Simulation summary

PET-OMat-S (machine-learned potential) predicts that Au4Zr [I4/m] (lattice fixed to that of TiAu4) (remark: without LO-TO splitting) has a maximum zone-center phonon frequency (no LO-TO splitting) of 184 cm⁻¹.
PBEsol predicts that K2MgPbTe4 [I-42m] has a minimum optical phonon frequency ω_min at the Γ point (imaginary modes negative) of 29.42 cm⁻¹.
MACE-MPA-0 (machine-learned potential) predicts that Ag2CuNi9 [C2/m] has a shear sound speed (polycrystalline) of 2.776 km s⁻¹ and a Debye temperature from elastic constants of 402.0 K.
LDA gives BaBi2O4S2 [C2] a cell volume per atom of 19.6 Å³ per atom.
SevenNet-0 (machine-learned potential) predicts that Cs2F6NaZn [Fm-3m] has a minimum optical phonon frequency ω_min at the Γ point (imaginary modes negative) of 65.52 cm⁻¹.
PET-OMAD-S (machine-learned potential) gives C3Hf2Mo2N [Pmmm] a minimum optical phonon frequency ω_min at the Γ point (imaginary modes negative) of 100.2 cm⁻¹.
LDA predicts that PtTi4 [R-3m] has an E_f of -0.51 eV per atom.
SevenNet-l3i5 (machine-learned potential) predicts that AlCa3N [Pm-3m] (lattice fixed to that of Ca3GaN) has a minimum optical phonon frequency ω_min at the Γ point (imaginary modes negative) of 134.5 cm⁻¹.
PET-OMAD-S (machine-learned potential) predicts that L12 AgCu3 [Pm-3m] has an E_f of 0.08 eV per atom.
r2SCAN0 gives Ge2O7ScY [C2] a calculated band-gap energy of 7.06 eV.
PBEsol+SOC gives B2FeO6Tl [R-3] (remark: not the ground state) a net spin moment of 0.50 μB per atom.
HSE06 gives AlB8Ta3 [P6/mmm] a density of states within about 0.4 eV of the Fermi energy of 0.203 states/eV per atom.
LDA predicts that Bi2NiPd8Pt [C2/m] (at a pressure of 3 GPa) has a density of states within about 0.4 eV of the Fermi energy of 0.890 states/eV per atom.
PBEsol predicts that BrC2N2Rb [C2/m] (under biaxial strain of -2.25% in the (001) plane, other dimensions fixed) has a calculated minimum direct energy gap of 5.425 eV.
r2SCAN+rVV10 predicts that HgMg2Te6Zn3 [P3m1] has a hole conductivity effective mass (directional harmonic mean) of 0.283 m0.
LC-ωPBE predicts that LiPbIrH6 [F-43m] (remark: without LO-TO splitting) has a maximum zone-center phonon frequency (no LO-TO splitting) of 2094 cm⁻¹.
HSE06 predicts that Mg3NbSbO8 [R3m] has an E_f of -2.40 eV per atom.
BLYP gives I4MgNa2 [I4/mmm] a minimum optical phonon frequency ω_min at the Γ point (imaginary modes negative) of -69.71 cm⁻¹, a mean clamped-ion dielectric constant of 3.337, a long-wavelength index of refraction (isotropic average) of 1.827 and a birefringence Δn (ne − no) of -0.016.
r2SCAN+SOC gives O2Te [C2] (under biaxial strain of -3% in the (100) plane) a calculated minimum direct energy gap of 3.543 eV. As measured, unstrained O2Te (alpha-O2Te (paratellurite), P41212) has a smallest direct gap of 3.79 eV (powder, diffuse reflectance spectroscopy).
TM predicts that HfS2SnTe2 [P3m1] (remark: doubtful: it includes the strain energy of another functional's geometry) has an E_f of -0.58 eV per atom.
EAM (force field) predicts that Ta5W [P-3m1] (at a pressure of 4 GPa) (remark: without LO-TO splitting) has a maximum zone-center phonon frequency (no LO-TO splitting) of 169 cm⁻¹.
HSE06 predicts that Au2B [P63/mmc] has a cell volume per atom of 14.3 Å³ per atom.
r2SCAN gives CuNbNi6 [Cmmm] (under biaxial strain of -3% in the (001) plane, other dimensions fixed) a minimum optical phonon frequency ω_min at the Γ point (imaginary modes negative) of 108.8 cm⁻¹.
MS2 predicts that MoPdTa2 [Fm-3m] has a density of states within about 0.2 eV of the Fermi energy of 1.036 states/eV per atom and a mean magnitude of the group velocity on the Fermi surface of 3.627 10⁵ m/s.
HSEsol predicts that Ni8Re [I4/mmm] has a calculated band-gap energy of 0.00 eV.
PET-OMAD-S (machine-learned potential) predicts that BaLi4Sb2 [R-3m] has a cell volume per atom of 23.9 Å³ per atom.
r2SCAN gives Cs2K3NaRb2S4 [Fmm2] an electron band mass of 0.33 m0.
PBEsol gives Al5N6Sc [P31m] a bulk modulus B0 of 190 GPa.
PBEsol+DMFT gives Ga3TiV2 [Cmmm] (-2.4% uniaxial strain parallel to [010]) a largest screened d-shell local moment in the paramagnetic phase of 0.254 μB, a maximum equal-time d-shell moment of 1.857 μB and a quasiparticle mass enhancement factor m*/mb of 1.296.
PET-OMat-S (machine-learned potential) gives Al3As2Sb [I-4m2] (remark: without LO-TO splitting) a maximum zone-center phonon frequency (no LO-TO splitting) of 360 cm⁻¹.
PET-OMAD-S (machine-learned potential) predicts that NiAs-type CuSn [P6_3/mmc] (under biaxial strain of +2.4% in the (10-10) plane) has a minimum optical phonon frequency ω_min at the Γ point (imaginary modes negative) of 108.7 cm⁻¹.
HSE06 gives CSi [Imm2] (under biaxial strain of +3% in the (001) plane) a calculated band-gap energy of 1.04 eV. As measured, unstrained CSi (2H, P63mc) has a band gap of 3.3 eV (298 K, indirect, approximate).